DFT results

Formula; Symmetry; System; experiment; Theory; Result
wurtzite boron phosphide; -; pressurized to 8 GPa; BP (F-43m) at ambient pressure: shear modulus 136 GPa, Young's modulus 324 GPa; PET-OMAD-S (machine-learned potential); "Hill shear modulus 139.8 GPa; VRH Young's modulus 337.5 GPa; C11 387.4 GPa; C12 105.8 GPa; C13 70.51 GPa; C33 464.7 GPa"
cubic zinc(II) selenide; -; pressurized to 3 GPa; "ZnSe (F-43m) at ambient pressure: shear modulus 29.1 GPa, Young's modulus 70.3 GPa (polycrystal, CVD material); ZnSe (cubic, F-43m) at ambient pressure: C11 82.6 GPa, C12 48.8 GPa (293 K), C44 40.7 GPa (single crystal, 298 K); ZnSe (zinc blende, F-43m) at ambient pressure: Poisson's ratio 0.28"; PET-OMAD-S (machine-learned potential); "Hill shear modulus 27.74 GPa; VRH Young's modulus 74.15 GPa; C11 97.50 GPa; C12 64.50 GPa; C44 39.29 GPa; ν_VRH 0.336"
rock-salt lithium fluoride; -; -; shear modulus 48.82 GPa (rock salt, 295 K, adiabatic, Hill average from single-crystal constants, ultrasonic pulse), Young's modulus 112 GPa, C11 114 GPa (single crystal, 298 K, adiabatic), C12 47.7 GPa (NaCl structure), C44 62.9 GPa (single crystal, Brillouin scattering), Poisson's ratio 0.225; DFT-PBEsol; "Hill shear modulus 53.64 GPa; VRH Young's modulus 129.8 GPa; C11 132.4 GPa; C12 45.59 GPa; C44 61.82 GPa; ν_VRH 0.210"
zinc-blende gallium antimonide; -; -; shear modulus 34.2 GPa (isotropic average of measured elastic constants), Young's modulus 85 GPa (polycrystal, 298 K), C11 88.39 GPa (298 K, ultrasonic wave velocities), C12 41.2 GPa (302 K, ultrasonic pulse-echo), C44 43.3 GPa (single crystal, 298 K, adiabatic), Poisson's ratio 0.3 (sphalerite); DFT-PBEsol; "Hill shear modulus 30.74 GPa; VRH Young's modulus 76.89 GPa; C11 80.59 GPa; C12 36.86 GPa; C44 38.61 GPa; ν_VRH 0.251"
tetragonal ordered KLiTe0.75S0.25; I4mm; -; -; PET-OMAD-S (machine-learned potential); "Hill shear modulus 13.16 GPa; VRH Young's modulus 32.17 GPa; Γ-point frequency of the computational cell's topmost phonon branch 356.1 1/cm; ΔH_mix relative to KLiTe (P4/nmm) and KLiS (P4/nmm) 18.95 meV per atom; ν_VRH 0.222; speed of sound (longitudinal, polycrystalline) 3.479 km/s"
cubic In4PN3; P-43m; -; -; DFT-PBEsol; "Hill shear modulus 41.72 GPa; VRH Young's modulus 111.0 GPa; Γ-point frequency of the computational cell's topmost phonon branch 488.0 1/cm; ΔH_mix relative to InP (F-43m) and InN (F-43m) 123.0 meV per atom; ν_VRH 0.331; hardness (Vickers, empirical estimate) 6.299 GPa"
hexagonal beryllium; P63/mmc; -; shear modulus 147 GPa, Young's modulus 303 GPa (fiber), C11 292.3 GPa (hcp, single crystal), C12 26.7 GPa (hcp, single crystal, 298 K), C13 14 GPa (hcp, single crystal), C33 336 GPa (hcp, single crystal, 298 K); PET-OMAD-S (machine-learned potential); "Hill shear modulus 133.7 GPa; VRH Young's modulus 292.1 GPa; C11 280.3 GPa; C12 39.38 GPa; C13 32.03 GPa; C33 308.3 GPa"
B11 TiAg; -; -; -; DFT-PBEsol; "Hill shear modulus 47.61 GPa; VRH Young's modulus 126.5 GPa; C11 215.4 GPa; C12 50.16 GPa; C13 101.4 GPa; C33 166.1 GPa"
rhombohedral Ba2CuO2Cl; R-3m; -; -; DFT-PBEsol; "Hill shear modulus 15.33 GPa; VRH Young's modulus 41.59 GPa; C11 75.53 GPa; C12 41.92 GPa; C13 34.06 GPa"
zinc-blende gallium(III) arsenide; F-43m; pressurized to 3 GPa; GaAs (F-43m) at ambient pressure: shear modulus 46.6 GPa, Young's modulus 117 GPa, C11 118.8 GPa (single crystal, 298 K, adiabatic), C12 53.4 GPa (300 K), C44 60.4 GPa; DFT-PBEsol; "Hill shear modulus 44.41 GPa; VRH Young's modulus 113.1 GPa; C11 123.2 GPa; C12 62.95 GPa; C44 57.61 GPa"
trigonal InGaAlN3; P3m1; (0001) plane strained biaxially by -0.8%; -; DFT-PBEsol; "Hill shear modulus 82.16 GPa; VRH Young's modulus 213.5 GPa; C11 310.2 GPa; C12 116.2 GPa; C13 92.95 GPa"
rhombohedral ordered Sc0.5Ga0.5N; R-3m; -; -; DFT-PBEsol; "Hill shear modulus 106.1 GPa; VRH Young's modulus 274.2 GPa; C11 430.0 GPa; C12 137.5 GPa; C13 103.7 GPa"